DFT results

[r2SCAN] MnNi7 (space group Fm-3m, #225): lowest q = 0 optical phonon frequency ν_opt (minus sign if imaginary) = 141.7 1/cm
[LDA] LaFBr2 (space group P63/mmc, #194): lowest q = 0 optical phonon frequency ν_opt (minus sign if imaginary) = 18.99 1/cm
[r2SCAN] ordered Rb0.5K0.5Cl (space group R-3m, #166): lowest q = 0 optical phonon frequency ν_opt (minus sign if imaginary) = 83.62 1/cm
[r2SCAN] NbFeNiSi2 (space group I-4m2, #119): lowest q = 0 optical phonon frequency ν_opt (minus sign if imaginary) = 145.7 1/cm
[HSE06] L12 HfIr3, [001], [110] shear strain component = +2.25%: lowest q = 0 optical phonon frequency ν_opt (minus sign if imaginary) = 135.3 1/cm
[HSE06] SrSiN2 (space group I-42d, #122), in the SrGeN2 lattice: lowest q = 0 optical phonon frequency ν_opt (minus sign if imaginary) = 98.49 1/cm
[HSE06] SrCaAg2Ga2 (space group P-3m1): lowest q = 0 optical phonon frequency ν_opt (minus sign if imaginary) = 64.93 1/cm
[PBEsol] Na3TeF (space group Pm-3m, #221), (001)-plane biaxial strain: -1.6%: lowest q = 0 optical phonon frequency ν_opt (minus sign if imaginary) = 110.3 1/cm
[PET-OMat-S (machine-learned potential)] Co2NiGe2 (space group R3m, #160): lowest q = 0 optical phonon frequency ν_opt (minus sign if imaginary) = 117.4 1/cm
[r2SCAN] KPt2As2 (space group I4/mmm, #139): lowest q = 0 optical phonon frequency ν_opt (minus sign if imaginary) = -52.75 1/cm
[PBEsol] AgSn2Sb (space group R3m, #160): lowest q = 0 optical phonon frequency ν_opt (minus sign if imaginary) = 74.57 1/cm
[r2SCAN] LaPt2Al2 (space group P4/mmm, #123): lowest q = 0 optical phonon frequency ν_opt (minus sign if imaginary) = 90.42 1/cm, ab-plane electron-phonon resistivity at 300 K = 18.44 μΩ-cm, 300 K lattice-scattering resistivity along c = 62.70 μΩ-cm, λ = 0.732, electron mean free path λ (300 K) = 4.635 nm
[MACE-MPA-0 (machine-learned potential)] La2NiZn (space group R3m, #160) (remark: doubtful: it relaxed to a cell whose proportions differ from the given one's by over 8%): lowest q = 0 optical phonon frequency ν_opt (minus sign if imaginary) = 77.70 1/cm
[r2SCAN] Cr7Ge (space group Pm-3, #200), (001)-plane biaxial strain: +1%: lowest q = 0 optical phonon frequency ν_opt (minus sign if imaginary) = 154.9 1/cm
[r2SCAN] zircon-type yttrium vanadate, pressurized to 6 GPa: lowest q = 0 optical phonon frequency ν_opt (minus sign if imaginary) = 39.43 1/cm, average κL at 300 K = 7.695 W m-1 K-1, phonon thermal conductivity perpendicular to the c-axis at 300 K = 7.275 W m-1 K-1, c-axis component of the lattice thermal conductivity tensor at 300 K = 8.534 W m-1 K-1, isotopically pure lattice thermal conductivity κ_pure at 300 K, averaged over x, y and z = 7.700 W m-1 K-1; vs experiment: YVO4 (I41/amd): thermal conductivity = 9.5 W/(m K) (single crystal, along c, undoped, approximate literature average); YVO4 (I41/amd) at ambient pressure: thermal conductivity = 8.9 W/(m K) (in the basal plane, 295 K, quasi-one-dimensional flash method)
[LDA] ZrNi3B (space group Pm-3m, #221): lowest q = 0 optical phonon frequency ν_opt (minus sign if imaginary) = -114.2 1/cm
[HSEsol] Ca3GaO (space group Pm-3m, #221), ε_biax = +1.6% in the (001) plane, all other strains zero (remark: doubtful): lowest q = 0 optical phonon frequency ν_opt (minus sign if imaginary) = 105.7 1/cm
[HSE06] RhGaS (space group Pmn21, #31): lowest q = 0 optical phonon frequency ν_opt (minus sign if imaginary) = 86.39 1/cm
[r2SCAN] MgPt2Ni (space group Cmmm, #65), [010], [100] shear strain component = +2.25%: lowest q = 0 optical phonon frequency ν_opt (minus sign if imaginary) = 66.08 1/cm
[r2SCAN] Zn2Cd2OTe3 (space group C2, #5): lowest q = 0 optical phonon frequency ν_opt (minus sign if imaginary) = 46.40 1/cm
[PBEsol] In3Al3P2Sb4 (space group P3m1, #156), in the Ga3Al3P2Sb4 lattice: lowest q = 0 optical phonon frequency ν_opt (minus sign if imaginary) = 17.47 1/cm
[PET-MAD-S 1.6 (machine-learned potential)] BaMgAu2In2 (space group P-3m1, #164): lowest q = 0 optical phonon frequency ν_opt (minus sign if imaginary) = 40.98 1/cm
[PET-MAD-S 1.6 (machine-learned potential)] BaAuIn (space group P-6m2, #187), in the BaPdIn lattice: lowest q = 0 optical phonon frequency ν_opt (minus sign if imaginary) = 56.46 1/cm
[r2SCAN] FrNbN2 (space group Fd-3m, #227): lowest q = 0 optical phonon frequency ν_opt (minus sign if imaginary) = -57.41 1/cm